hexagonal Sn$_6$Mn$_6$Mg (space group No. 191), (0001) in-plane biaxial strain of +2% by r2SCAN -> magnetic moment per atom 1.32 μB per atom
BeCo2O3 (space group Imm2), -1% biaxial strain in the (001) plane by AM05 -> magnetic moment per atom 0.00 μB per atom
triclinic HFeO$_2$ (space group No. 2), at 6 gigapascals by LDA -> magnetic moment per atom 0.00 μB per atom
orthorhombic Fe$_3$Cr$_2$InO$_9$ (space group No. 63) by PBE+U -> magnetic moment per atom 0.07 μB per atom
Co11ZnO16 (space group P-4m2) by PBE+U -> magnetic moment per atom 0.11 μB per atom
Fe2AlB2 (space group Cmmm) by revPBE -> magnetic moment per atom 0.55 μB per atom; vs measured: saturation moment per atom 0.5 μB (orthorhombic AlFe2B2 type, powder, SQUID magnetometry)
monoclinic NiFeO$_2$F$_2$ (space group No. 7) by r2SCAN -> magnetic moment per atom 0.00 μB per atom
tetragonal CoSr$_2$TeO$_6$ (space group No. 87) by MS2 -> magnetic moment per atom 0.30 μB per atom
VMnB (space group Fmmm) by PBEsol -> magnetic moment per atom 0.13 μB per atom
monoclinic Hf$_2$NiAgF$_{11}$ (space group No. 12) by PBE+U -> magnetic moment per atom 0.13 μB per atom
monoclinic FeCl$_2$ (space group No. 12), at the lattice parameters of MnCl$_2$ by rSCAN -> magnetic moment per atom 0.00 μB per atom; vs measured: unstrained FeCl2 (R-3m): saturation moment per atom 1.467 μB (single crystal, in a saturating field, 4.2 K, saturation magnetisation above the metamagnetic transition)
cubic RuZrCaPbO$_6$ (space group No. 216) by r2SCAN -> magnetic moment per atom 0.20 μB per atom
tetragonal In$_3$Cd$_2$RhCe (space group No. 115) by PBE -> magnetic moment per atom 0.09 μB per atom
tetragonal Al$_2$Ni$_3$Mn (space group No. 139), I4/mmm chemical order, 67% hetero-pairs by LDA -> magnetic moment per atom 0.63 μB per atom
hexagonal Co$_5$Gd (space group No. 191) by LDA -> magnetic moment per atom 2.40 μB per atom; vs measured: saturation moment per atom 0.267 μB (CaCu5 type)
orthorhombic Sn$_2$GaCuO$_6$ (space group No. 25) by LDA -> magnetic moment per atom 0.00 μB per atom